First-principles data

[DFT (r2SCAN)] PtPdCaGe2 (Cmme), In_Ge defect (5-fold site), substitution level 1/12: substitution energy = 0.28 eV
[DFT (PBEsol)] Pt3Ni5Zr (Imm2): density of states within about 0.4 eV of the Fermi level = 1.188 states/eV per atom, spin polarisation near the Fermi level = -29.99 %, largest spin moment on one atom = 0.481 μB, energy of mixing from ZrPt8 and ZrNi8 in the I4/mmm structure = -45.77 meV/atom
[DFT (LDA)] Ti2Ge (I4/mmm), (001) surface, 7.1 Å film: density of states within about 0.2 eV of the Fermi level = 1.495 states/eV per atom
[LAK] InCdSbSe (R3m), (11-20) surface plane, film thickness 13.4 Å: calculated band gap = 1.17 eV
[hybrid DFT (HSE06)] NbHoBa2O6 (Fm-3m), (1 1 0) surface plane, film thickness 11.9 Å: calculated band gap = 3.59 eV
[DFT (PBEsol)] PdPt4Ru (P4/mmm): elastic constant C33 = 379.1 GPa, elastic constant C44 = 112.3 GPa, Poisson's ratio (Hill average) = 0.335, longitudinal speed of sound in a polycrystal = 4.747 km/s, transverse speed of sound in a polycrystal = 2.365 km/s, elastic Debye temperature = 323.1 K
[r2SCAN+rVV10] IrRuO4 (I41md), (1 1 0) surface plane, film thickness 11.2 Å: surface energy = 2.45 J/m²
[r2SCAN-L] MnCu2GeS4 (Pmn21): largest spin moment on one atom = 4.259 μB; vs measured: ordered moment 4.3 μB (for Mn, neutron diffraction)
[r2SCAN+SOC] BaAsF (Cmcm), (0 0 1) surface plane, film thickness 6.5 Å: electron affinity = 3.08 eV
[EV93] Sn4ZrS10 (C2/m), nanosheet, layer number N = 1: ionization energy = 6.42 eV
[DFT (LDA)] Cu4Pt3Pd (Im-3m) (remark: doubtful: it includes the strain energy of another functional's geometry): energy of mixing from PdCu and PtCu in the Pm-3m structure = -8.246 meV/atom
[r2SCAN+rVV10] Heusler Co2FeGe (Fm-3m), Bi_Co defect, substitution level 1/16 (remark: doubtful: it includes the strain energy of another functional's geometry): substitution energy = 6.27 eV